Computed values

HfZr<sub>4</sub>In [P2/m] by r2SCAN -> volume 22.6 Å³/atom
KAgSe [P4/nmm] by r2SCAN+D3(BJ)-ATM -> volume 25.4 Å³/atom [experiment: volume = 25.84 Å³/atom (diffraction)]
Rb<sub>3</sub>LuSc<sub>2</sub>Po<sub>6</sub> [C2/m] by HSE06 -> volume 37.6 Å³/atom
TaTi<sub>3</sub>Ru<sub>4</sub>Ni<sub>4</sub>Pt<sub>4</sub> [Immm] by MACE-MPA-0 (machine-learned potential) -> volume 14.0 Å³/atom
B19 MoRh by PBEsol -> volume 14.2 Å³/atom
Zr<sub>3</sub>PAs [Cmcm] by HSE06 -> volume 20.0 Å³/atom
ScBiSb<sub>2</sub>Se<sub>6</sub> [Cm] by r2SCAN+D3(BJ) -> volume 27.0 Å³/atom
Bi<sub>3</sub>CuSiSe<sub>7</sub> [P6<sub>3</sub>] by MACE-MPA-0 (machine-learned potential) -> volume 27.5 Å³/atom
K2CuCoH6 [P-3m1] by HSE06 -> volume 12.9 Å³/atom
YRh2Zn2 [P4/mbm] by r2SCAN+D3(BJ) -> volume 15.7 Å³/atom
Rb<sub>2</sub>CaSn [Cmcm] by PBEsol -> volume 49.5 Å³/atom
Rh<sub>6</sub>Al<sub>6</sub>Si<sub>2</sub>Ge [R-3] by PBEsol -> volume 14.9 Å³/atom
CsRbNaYCl<sub>6</sub> [F-43m] by r2SCAN -> volume 30.4 Å³/atom
PbSnTe<sub>2</sub> [R3m] by r2SCAN -> volume 35.3 Å³/atom
Ag<sub>3</sub>SnSe<sub>4</sub> [Fmm2] by r2SCAN -> volume 27.2 Å³/atom
HfTi<sub>3</sub>As<sub>2</sub>P<sub>2</sub> [P3m1] by PBEsol -> volume 16.4 Å³/atom
Ba<sub>3</sub>CaO<sub>4</sub> [Pm-3m] by PBEsol -> volume 19.2 Å³/atom
Bi<sub>5</sub>Sb<sub>7</sub> [Cm] by r2SCAN -> volume 34.0 Å³/atom
Ga<sub>2</sub>BN<sub>2</sub>P [Imm2] by SevenNet-0 (machine-learned potential) -> volume 11.8 Å³/atom
CoNiAl<sub>3</sub> [Imm2] by MACE-MPA-0 (machine-learned potential) -> volume 13.2 Å³/atom
YSc5Ga6O18 [P3] by PBEsol -> volume 11.1 Å³/atom
Sc<sub>3</sub>RhCo<sub>2</sub>Ge<sub>3</sub> [Amm2] by PBEsol -> volume 15.2 Å³/atom
Nb3W6TaMo2 [Immm] by PET-OMat-S (machine-learned potential) -> volume 16.7 Å³/atom
Ba<sub>3</sub>SrTa<sub>2</sub>O<sub>9</sub> [P-3m1] by r2SCAN -> volume 15.6 Å³/atom [experiment: Ba3SrTa2O9 (P63/mmc): volume = 16.34 Å³/atom (diffraction)]